Al-doped 4H-SiC (N_Al = 10^19.35 cm⁻³, T_growth = 1250 °C, anion share = 1) was studied in HSE06 defect energies in mass action, where its log₁₀ of the free-hole density n_h in cm⁻³ equals 18.15, its log₁₀(compensating charge density/cm⁻³) equals 15.83 and its supersaturation (μ − μ_sat) equals 0.366 eV.
the NH-bridged surface dimer F–Si–NH–Si(NH)–OCH3 was studied in PBE, where its strain and steric energy penalty equals 0.81 eV per dimer and its E_ion equals 3.88 eV.
Within HSE06, Mg2IrH7 in Fm-3m is found to have a calculated E_gap of 2.99 eV.
In4As3Sb subjected to a strain of −2% was studied in VASP (mBJ), where its radiative recombination coefficient B equals 0.160 10⁻¹⁰ cm³/s, its base-10 logarithm of the direct electron Auger coefficient equals -25.78 cm⁶/s and its height of the lowest X or L valley equals 0.783 eV.
The (0001) surface plane of LiNb2O4 in No. 164 was studied in r²SCAN, where its E_vac − E_F equals 6.96 eV.
LaSI (lanthanum sulfide iodide) in No. 61 was studied in r2SCAN+rVV10, where its formation enthalpy equals -2.21 eV per atom.
YPd2Ga in Pnma was studied in r²SCAN, where its cell volume per atom equals 18.2 A^3/atom.
CsZnP in No. 194 was studied in HSE06, where its calculated E_gap equals 1.08 eV.
Within r2SCAN+rVV10, GdHBr in No. 166 is found to have a formation enthalpy of -1.42 eV per atom.
Within VASP (PBEsol with hybrid band edges), GaAs with Be impurities at 10^16.91 cm⁻³, grown at 670 °C under conditions corresponding to 0.1 on a scale from anion-poor (0) to anion-rich (1) (remark: in holes, at the solubility limit) is found to have a log₁₀(doping limit/cm⁻³) of 19.07.
Within r2SCAN+rVV10, Cd3GeSe5 in C2221 is found to have a magnetic moment of 0.00 μ_B/atom.
Within r²SCAN, NdRh3B in Pm-3m (remark: 4f moments left out; the magnetic order is undecided) is found to have a magnetic moment of 0.12 μ_B/atom. In the lab, NdRh3B (Pm-3m) shows a saturation moment per atom of 0.46 μB (polycrystal, magnetization at 2 K in 120 kOe).